First-principles data

BLYP run on In₃AlAsSb₃ (R3m, No. 160), As_Al⁰ center, supercell size: 32 atoms finished: DOS near EF (about ±0.4 eV) = 0.482 states/eV per atom
GGA-PBEsol run on MnP-type NiSi (Pnma), (001) surface, 8.4 Å film finished: vacuum work function = 4.59 eV [observed: NiSi (Pnma): work function = 4.82 eV]
rVV10 run on SnCuO₂ (P4mm, No. 99) finished: mean carrier speed at the Fermi energy = 3.729 10⁵ m/s
MACE-MPA-0 (machine-learned potential) run on KAgO (I4/mmm, No. 139) finished: V/N = 23.5 Å³/atom [observed: volume = 22.40 Å³/atom (diffraction)]
PET-OMat-S (machine-learned potential) run on CsSc3Au2Te6 (C2/m) finished: bulk modulus B = 31 GPa
MS2 run on KLaZr₂O₆ (I4̄2m, No. 121) finished: reciprocal of the direction-averaged inverse hole effective mass = 1.347 mₑ
GLLB-SC run on (112̄0)-oriented ordered Cd₀.₅Zn₀.₅S surface (R3m, No. 160), 5.9-Å-thick slab finished: computed band-gap energy = 3.68 eV
SevenNet-0 (machine-learned potential) run on ordered Sn₀.₅Si₀.₅O₂ (Pc, No. 7), V_Sn⁰ center, 24-atom supercell, referenced to the pure elements finished: ΔEf = 9.51 eV
GGA-PBEsol run on ordered GaP₀.₆As₀.₄ (R3m, No. 160) finished: CBM effective mass = 0.12 mₑ
RPBE run on Ge₃ZnO₄ (Cmmm, No. 65) finished: DOS near EF (about ±0.4 eV) = 0.064 states/eV per atom
GGA-PBEsol run on (112̄0)-oriented NiAs-type platinum monobismuthide surface (P6₃/mmc, No. 194), 6.5-Å-thick slab (remark: doubtful) finished: DOS near EF (about ±0.2 eV) = 0.531 states/eV per atom
GGA-PBE run on zinc-blende InP (F-43m), neutral F interstitial, 32-atom cell finished: computed maximum gap around the Fermi energy = 0.506 eV, computed electronic gap between occupied and empty levels = 0.000 eV [observed: undoped InP (zincblende, F-43m): band gap = 1.34 eV (300 K)]
GGA-PBEsol run on (111)-oriented L12 Pt₃Zn surface (Pm3̄m, No. 221), 11.2-Å-thick slab finished: computed band-gap energy = 0.00 eV
GGA-PBE run on (112̄0)-oriented CuPt-type In₀.₅Ga₀.₅As surface, 6.3-Å-thick slab finished: surface formation energy = 0.49 J m-2
DFT-LDA run on W₃Ge₂Si₄, slab cut parallel to the (100) plane, thickness ≈ 12 Å, indexed as {112} in the underlying tetragonal cell, V substituted for the outermost Si finished: vacuum work function = 4.06 eV
GGA-PBEsol run on Pd4GeSi (P-6), Zn substituting for Ge (site 3 of 3), 1 in 6 (remark: doubtful: it includes the strain energy of another functional's geometry) finished: substitution energy = 0.33 eV
r2SCAN+rVV10 run on (100)-oriented AgCuAl surface (Imm2, No. 44), 6.0-Å-thick slab finished: vacuum work function = 3.95 eV
PET-MAD-S 1.6 (machine-learned potential) run on tungsten diphosphide (WP₂) (C2/m, No. 12) finished: V/N = 14.7 Å³/atom [observed: volume = 14.60 Å³/atom (diffraction)]
PBE+D3(BJ) run on zinc silicon diphosphide (ZnSiP₂) (P3m1, No. 156) finished: computed band-gap energy = 0.00 eV [observed: ZnSiP2 (I-42d): band gap = 2.14 eV (124 K, pseudodirect or indirect, weak, E perpendicular to c, possibly defect-related, absorption)]
HSE run on gamma-lithium beryllium silicate, F_O center (site 1 of 2), F doping level: 12.5% finished: computed maximum gap around the Fermi energy = 3.115 eV, computed electronic gap between occupied and empty levels = 2.225 eV, total spin magnetic moment of the cell = 1 Bohr magnetons, largest local spin magnetic moment μ_spin = 0.278 Bohr magnetons
BLYP run on TiAl3O6 (R3) (remark: doubtful) finished: DOS near EF (about ±0.4 eV) = 0.317 states/eV per atom, spin polarization near the Fermi level = 99.13 %
MACE-MPA-0 (machine-learned potential) run on Sn₃Ge₃SeS₂Te₃ (Cm, No. 8) finished: GH = 14.29 GPa, Young's modulus E in the Hill approximation = 37.36 GPa, maximum zone-centre phonon frequency ω_max of the modelled cell = 197.2 cm⁻¹, energy of mixing ΔE_mix (reference states: SnGeSeTe and SnGeSTe, both in space group R3m) = -0.991 meV/atom, ν (Hill average) = 0.307, vL (polycrystal) = 3.063 km s⁻¹
GGA-PBE run on GeSSe (P3m1), Sb substituting for Ge, 1 in 9 (remark: doubtful: it includes the strain energy of another functional's geometry) finished: substitution energy = 0.03 eV
LAK run on Be12Ti (I4/mmm), neutral Ti vacancy, 52-atom cell finished: DOS near EF (about ±0.4 eV) = 0.185 states/eV per atom
r²SCAN run on Si4Sn3Ge (Pm-3m) finished: formation energy = 0.49 eV per atom
MS2 run on NbW₂CN₂ (P6̄m2, No. 187), V_W⁰ center, 24-atom supercell, referenced to the pure elements (remark: doubtful: it includes the strain energy of another functional's geometry) finished: ΔEf = 2.90 eV
DFT-LDA run on NaLiNb₂O₆ (R3, No. 146) finished: formation energy = -2.90 eV per atom
PBE+D3 run on Na2AgCuI4 (P-42m) (remark: doubtful: the cell and its end members may not have kept one structure) finished: energy of mixing ΔE_mix (reference states: Na₃CuI₄ and Ag₃CuI₄, both in space group P4̄3m) = 6.668 meV/atom
DFT-LDA run on (001)-oriented MgAg₂ surface (Immm, No. 71), 17.7-Å-thick slab finished: surface formation energy = 1.41 J m-2
GGA-PBE run on (100)-oriented D022 zirconium trialuminide surface (I4/mmm, No. 139), 5.9-Å-thick slab finished: DOS near EF (about ±0.2 eV) = 0.684 states/eV per atom
GGA-PBEsol run on α-quartz GeO2 (P3221), (0001) surface, 7.6 Å film finished: ionization potential (IP) = 8.24 eV
r²SCAN run on (001)-oriented ThPd surface (Pnma, No. 62), 5.8-Å-thick slab finished: surface formation energy = 1.43 J m-2